We ran PBE on cesium bismuth telluride (C2/m) and found that its lattice parameter a is 52.762 Å, its unit-cell edge length b is 4.461 Å, its c-axis length is 14.731 Å and its angle between the a and c axes is 100.66 deg. In experiments on CsBi4Te6 (C2/m), a = 51.92, b = 4.402, c = 14.512 Å (single crystal, 293 K, single-crystal X-ray diffraction, on the paper's own axes).
When rock-salt magnesium sulfide is calculated with r2SCAN, the lattice parameter a is 5.204 Å. When it is measured, a = 5.2 Å (cubic, 298 K).
When potassium gold tin sulfide (K2Au2SnS4) (P-1) is calculated with revPBE+D3, the lattice parameter a is 7.164 Å, the unit-cell edge length b is 8.101 Å, the c-axis length is 9.113 Å, the α is 71.89 deg, the angle between the a and c axes is 82.02 deg and the γ is 69.34 deg.
When FeB-type hafnium monosilicide is calculated with r2SCAN+D4, the lattice parameter a is 6.852 Å, the unit-cell edge length b is 3.765 Å and the c-axis length is 5.217 Å. In experiments on HfSi (Pnma), a = 6.889, b = 3.772, c = 5.223 Å (diffraction, on the paper's own axes).
When pentaniobium trisilicide (I4/mcm) is calculated with rVV10, the lattice parameter a is 6.628 Å and the c-axis length is 11.984 Å. In the lab, it shows a = 10.04, c = 5.081 Å (β, W5Si3 type).
When chalcopyrite zinc germanium arsenide is calculated with BEEF-vdW, the lattice parameter a is 5.793 Å and the c-axis length is 11.438 Å. In the lab, it shows a = 5.672, c = 11.153 Å (chalcopyrite, 298 K).
When B2 RuGa is calculated with B3LYP, the lattice parameter a is 3.038 Å. As measured, it has a = 3.01 Å (diffraction).
We ran revPBE+D3 on Sm4GaSbS9 (Aea2) and found that its lattice parameter a is 13.554 Å, its unit-cell edge length b is 13.855 Å and its c-axis length is 13.977 Å. In the lab, Sm4GaSbS9 (Aea2) shows a = 13.64, b = 13.983, c = 14.166 Å (293 K, diffraction, on the paper's own axes).
We ran RPBE on α-tungsten monoboride and found that its lattice parameter a is 3.156 Å and its c-axis length is 17.046 Å. Experiment gives WB (I41/amd) a = 3.115, c = 16.93 Å (α, MoB type).
We ran rVV10 on TiRh3 (Pm-3m) and found that its lattice parameter a is 3.879 Å. In the lab, it shows a = 3.822 Å (Cu3Au type).
When cesium antimony bromide (P-3m1) is calculated with B3LYP, the lattice parameter a is 8.329 Å and the c-axis length is 10.091 Å. When it is measured, a = 7.896, c = 9.699 Å (trigonal layered halide perovskite, synchrotron powder XRD).
We ran r2SCAN+rVV10 on β-silver iodide (P6_3mc) and found that its lattice parameter a is 4.605 Å and its c-axis length is 7.538 Å. Experiment gives it a = 4.58, c = 7.49 Å (wurtzite, 93 K).